Simulation summary

Formula; Space group; System; expt.; Theory; Computed energy gap [eV]
GdCo2B2; -; (101) thin film, thickness ≈ 10 Å, Fe substituted for the outermost Co; -; r²SCAN; 0.00
hcp Ca; P63/mmc; (0001) surface, 9.6 Å film; bulk Ca (Fm-3m): band gap 0 eV (a metal, no gap); HSE; 0.00
W8Mo; I4/mmm; -; -; r2SCAN+SOC; 0.00
orthorhombic Ag2Al6As3PTe4; Fmm2; -; -; HSE; 1.47